Computed values

Task: estimate the HISS result for Mg2Cd4TeSSe4 (space group C2/m).
Answer: atomic volume 22.5 Å³/atom

Q: What does HSE06 hybrid DFT give for scheelite-type scandium vanadate (space group I4_1/a, No. 88) (+0.75% (001) biaxial strain)?
A: The atomic volume is 10.5 Å³/atom.
Experiment gives unstrained ScVO4 (I41/amd) a volume of 11.79 Å³/atom (296 K, diffraction).

Q: What does DFT (PBEsol) give for Cu2Ag4Sc2B (space group I4/mmm, No. 139)?
A: The atomic volume is 15.6 Å³/atom.

Task: estimate the DFT (PBEsol) result for AgZr3 (space group Pm-3n, No. 223).
Answer: atomic volume 20.6 Å³/atom
As measured, AgZr3 (P4/mmm) has a volume of 20.78 Å³/atom (diffraction).

Task: estimate the DFT-LDA result for β-lead dioxide (space group P4_2/mnm, No. 136).
Answer: atomic volume 13.8 Å³/atom
In experiments on PbO2 (P42/mnm), the volume is 13.87 Å³/atom (diffraction).

Q: What does r2SCAN+SOC give for Pt3Ag (space group Cmmm)?
A: The atomic volume is 15.6 Å³/atom.
Experimentally, Pt3Ag (Pm-3m) has a volume of 14.83 Å³/atom (diffraction).

Task: estimate the HSE06 hybrid DFT result for AuSrSi (space group I-4m2, No. 119).
Answer: atomic volume 24.6 Å³/atom

Task: estimate the r2SCAN meta-GGA result for Co3YB2 (space group P6/mmm, No. 191) (pressurized to 15 GPa).
Answer: atomic volume 10.0 Å³/atom
Experiment gives Co3YB2 (P6/mmm) at ambient pressure a volume of 11.11 Å³/atom (diffraction).

Q: What does HSE06 hybrid DFT give for CuTi3 (space group Fm-3m, No. 225) (remark: doubtful: the cells may be in different spin or electronic states, so their differences needn't come from the stated change)?
A: The atomic volume is 16.3 Å³/atom.
In experiments on CuTi3 (P4/mmm), the volume is 15.53 Å³/atom (diffraction).

Q: What does DFT (PBEsol) give for Sn2Pd (space group Fm-3m, No. 225)?
A: The atomic volume is 22.3 Å³/atom.
In the lab, Sn2Pd (I41/acd) shows a volume of 21.37 Å³/atom (diffraction).

Q: What does MACE-MPA-0 (machine-learned potential) give for BaYTe2 (space group P4/mmm)?
A: The atomic volume is 36.3 Å³/atom.

Q: What does r2SCAN meta-GGA give for LuNa3Br6 (space group R3, No. 146)?
A: The atomic volume is 30.3 Å³/atom.